DFT results

| formula | space group | case | method | V_PBEsol [Å³ per atom] | E_form at the PBEsol level [eV per atom] | observed |
|---|---|---|---|---|---|---|
| CaBeSi | P6₃/mmc, #194 | compare: mixture | DFT (PBEsol) | 18.43 | -0.363 | - |
| Cs2Li5Zn2Cl11 | R3 | compare: mixture | DFT (PBEsol) | 26.80 | -1.703 | - |
| zirconium oxysulfide | R3̄m, #166 | compare: structure | DFT (PBEsol) | 16.73 | -2.522 | ZrOS (P213): volume = 15.40 Å³/atom (diffraction) |